MgGeN<sub>2</sub> (magnesium germanium nitride) (space group R-3m); HSE06@PBE; theoretical bandgap: 3.61 eV; vs measured: MgGeN2 (Pna21): band gap = 4.28 eV (film, optical transmittance)
SnGe5N8 (space group F-43m); HSE06@PBE; theoretical bandgap: 2.49 eV